Benchmark for Tm(OH)2Cl (Pnma)

Volume
- calculated, r²SCAN+rVV10: 11.21 Å³/atom
- calculated, r²SCAN+D4: 11.3 Å³/atom
- expt.: 11.57 Å³/atom (140 K, diffraction)